Simulation summary

[PBEsol] beta-Si3N4, +3.38% shear, axes [0001] and [11-20]: computed minimum direct band gap = 4.400 eV; vs experiment: unstrained Si3N4 (cubic spinel, Fd-3m): band gap 4.8 eV (powder, soft X-ray absorption and emission spectroscopy)
[HSE06] NbV3Ni8 (Immm), (001) plane strained biaxially by +1%: D(E) averaged from about 0.4 eV below to about 0.4 eV above E_F = 0.369 states/eV per atom, E_strained − E_unstrained = 3.277 meV per atom, average in-plane stress (tensile positive) = 4.364 GPa